Calculated properties

When Ho₃Ge₄Si in P6̄2c is calculated with r2SCAN meta-GGA, the volume per atom is 20.8 Å3/atom.
When N_S in ordered ZnSe₀.₈₇₅S₀.₁₂₅ in F4̄3m is calculated with a hydrogen-like model (on r2SCAN's band mass) (remark: a hydrogen-like estimate), the acceptor level position above Ev is 0.12 eV and the ionization energy of the deepest defect level, measured from the nearer band edge is 0.12 eV.
We ran r2SCAN meta-GGA on ordered BeGe₀.₅Si₀.₅N₂ in Pc and found that its magnetic moment is 0.00 μB per atom.
When the (0001) surface of Zr3C2Sb in P63/mmc is calculated with r2SCAN meta-GGA, the surface energy γ is 1.49 J m-2.
We ran HSE06 hybrid DFT on TiSn₂O₆ in P4̄2₁m and found that its calculated smallest direct gap is 3.72 eV, its mass per unit volume is 6.15 g/cm³ and its signed distance to the hull of all other phases (positive above) is 37 meV atom⁻¹.
When Bi7Ta3O18 in C2/m is calculated with r2SCAN meta-GGA, the volume per atom is 14.6 Å3/atom. When it is measured, the volume is 14.47 Å³/atom (293 K, diffraction).
We ran r2SCAN meta-GGA on Ti5In2 in P21/m and found that its volume per atom is 18.4 Å3/atom.
We ran r2SCAN meta-GGA on the (101) surface of Mo3MnB4 in Pm and found that its surface energy γ is 2.96 J m-2.
We ran r2SCAN+rVV10 on TaWS₄ in Pmmn and found that its magnetic moment is 0.00 μB per atom.
When EuGaSn in P6₃/mmc is calculated with r2SCAN meta-GGA (remark: the magnetic order is undecided), the magnetic moment is 0.00 μB per atom.
When the (1 0 0) surface of Ba₆IrO₂ in C2/c is calculated with r2SCAN meta-GGA (remark: on (100), nearest to Ba), the kinetic barrier to dissociative adsorption of H₂ gas with the r2SCAN meta-GGA is 0.064 eV and the ETS for H₂ dissociation in r2SCAN is 0.06 eV.
We ran r2SCAN+rVV10 on ordered AgIn₀.₅Ga₀.₅Se₂ in I4̄ and found that its volume per atom is 26.1 Å3/atom.